DFT-PBE run on Ti5Co in R-3m finished: V/N = 16 A^3/atom
SCAN run on zinc-blende CdS in F-43m, (110) surface, 12.4 Å film finished: electron affinity χ = 4.4 eV; vs experiment: CdS (P63mc): electron affinity 4.8 eV (single crystal, photoemission)
DFT-PBEsol run on Li4Cl3Br in C2/m, (010) surface, 7.3 Å film finished: electron affinity χ = 1.7 eV
PBEsol+D3(BJ)+U run on Be3ZnSTeSe2 in Cm finished: hole effective mass mh* harmonically averaged over directions = 0.347 m0, formation energy referenced to the R3m phases of Be3ZnSSe3 and Be3ZnSTe3 = 20.75 meV/atom
DFT (r2SCAN) run on InGaSSe, V_Ga^0 defect in a sheet, calculated in a cell of 36 atoms finished: height difference Δz between the highest and lowest atoms = 5.049 Å, average outward displacement of the defect's nearest neighbors = -0.571 Å, largest displacement magnitude among host-lattice atoms = 1.139 Å
HSE06@PBE run on Zn2SeTe in P3m1 finished: theoretical band gap = 1.5 eV; vs experiment: ZnSe0.5Te0.5 (alloy, F-43m): band gap 2.12 eV
DFT-PBEsol run on HfTa3C4 in Pm-3m, P substituting for C (next to 2 Hf and 4 Ta), 1 in 16 finished: N(E) within ~0.4 eV of EF = 0.313 states/eV per atom
MACE-MPA-0 (machine-learned potential) run on (10-10) RhCo surface in P63/mmc, thickness t = 6.9 Å finished: surface energy γ = 1.9 J m-2
DFT (r2SCAN) run on Al5InP2As3Sb in Cm finished: volumetric mass density = 3.816 g/cc, average distance from each atom to its closest neighbor = 2.442 Å, length of lattice vector a = 17.73 Å, b-axis lattice constant = 4.070 Å, c = 8.154 Å, angle between the a and c axes of the conventional cell = 103.2 deg
DFT-PBE run on HfZrTi2S8 in Pm, Ta_Ti defect (site 1 of 2), 1-in-4 replacement (remark: doubtful: it includes the strain energy of another functional's geometry) finished: substitutional energy = 1.0 eV
DFT-PBEsol run on AuAg3 in R-3m, (11-20) surface, 4.3 Å film finished: workfunction = 4.6 eV
DFT-PBE run on cubic tin monophosphide, V_Sn^0 defect, calculated in a cell of 32 atoms finished: average outward displacement of the defect's nearest neighbors = 0.096 Å, largest displacement magnitude among host-lattice atoms = 0.096 Å
DFT-PBEsol run on ZnCdGe2P4 in I-4, In_Cd defect, 1-in-4 replacement finished: substitutional energy = 0.6 eV
HSEsol run on (010) Hg2ZnTe3 surface in Imm2, thickness t = 20.6 Å finished: ionisation energy = 5.4 eV
PW91 run on Sn (tin) in P63/mmc finished: N(E) within ~0.4 eV of EF = 0.094 states/eV per atom
DFT (LDA) run on In2Ga5AlSe8 in P3m1, Si_Ga defect (site 5 of 5), 1-in-20 replacement finished: theoretical widest gap in the density of states around EF = 0.340 eV, theoretical occupied-unoccupied gap = 0.000 eV
PET-MAD-S 1.6+D3(BJ) (machine-learned potential) run on PtPdTe4 in P21/c (remark: without LO-TO splitting) finished: highest optical phonon frequency at Γ = 154 cm^-1
DFT (r2SCAN) run on KBBF (KBe2BO3F2) in R32, neutral K vacancy, 36-atom cell finished: net spin magnetic moment per cell = 1 μB, maximum site-projected spin moment = 0.090 μB
DFT-PBE run on TaSi2 (tantalum disilicide) in I4/mmm, (001) face, thickness t = 16.3 Å finished: N(E) within ~0.2 eV of EF = 0.299 states/eV per atom
DFT (r2SCAN) run on SrHfP2 in R-3m, Y substituting for Sr, 1 in 7 finished: substitutional energy = -0.8 eV
PBE0@PBE run on In2SeS, 2D slab (remark: doubtful) finished: electron affinity χ = 3.9 eV
DFT-PBEsol run on ZrTiSe4, 2D slab finished: length of lattice vector a = 3.599 Å, b-axis lattice constant = 6.249 Å, average distance from each atom to its closest neighbor = 2.574 Å, height difference Δz between the highest and lowest atoms = 3.192 Å, mean interatomic distance between selenium and its 3 nearest neighbouring atoms = 2.606 Å
DFT (LDA) run on MnCrGe2 in Fm-3m, (110) surface, 4.1 Å film finished: N(E) within ~0.2 eV of EF = 0.755 states/eV per atom, near-EF spin polarization = 10.24 %, maximum site-projected spin moment = 2.379 μB
DFT (r2SCAN) run on zinc-blende InSb in F-43m, (110) surface, 9.4 Å film finished: electron affinity χ = 3.8 eV; vs experiment: electron affinity 4.59 eV (single crystal, (110) face, photoelectric threshold minus gap)
DFT (LDA) run on rutile-type ruthenium(IV) oxide finished: N(E) within ~0.4 eV of EF = 0.641 states/eV per atom
DFT-PBE run on NiAl3 (nickel trialuminide) in C2/m, (010) face, thickness t = 4.2 Å (remark: doubtful: it includes the strain energy of another functional's geometry) finished: surface energy γ = 1.2 J m-2
HSE03 run on tetragonal perovskite LiLaTi2O6 finished: theoretical band gap = 3.3 eV
LAK run on InGaN2 in P3m1, O substituting for N (next to 1 Ga and 3 In), under +0.75% of biaxial strain in the (0001) plane (on the ordered crystal's own axes), 1 in 18 finished: theoretical widest gap in the density of states around EF = 1.034 eV, theoretical occupied-unoccupied gap = 0.000 eV; vs experiment: In0.5Ga0.5N (alloy, wurtzite, P63mc): band gap 1.75 eV (film, 295 K, optical absorption)
DFT (LDA) run on GeSi2N4 in Cc, neutral N vacancy (site 1 of 4), 28-atom cell finished: net spin magnetic moment per cell = 1 μB, maximum site-projected spin moment = 0.404 μB
DFT (r2SCAN) run on (110) rocksalt barium selenide surface in Fm-3m, thickness t = 4.7 Å finished: ionisation energy = 4.4 eV; vs experiment: BaSe (cubic, Fm-3m): ionisation energy 4.7 eV (298 K, photoelectric threshold)
HSE06@PBE run on ZnO (zinc oxide), (10-10) face, thickness t = 8.4 Å finished: theoretical minimum direct band gap = 2.710 eV; vs experiment: bulk ZnO (P63mc): band gap 3.2 eV (300 K)
PW91 run on (010) α-Bi2Pd surface in C2/m, thickness t = 6.5 Å (remark: doubtful: it includes the strain energy of another functional's geometry) finished: surface energy γ = 0.6 J m-2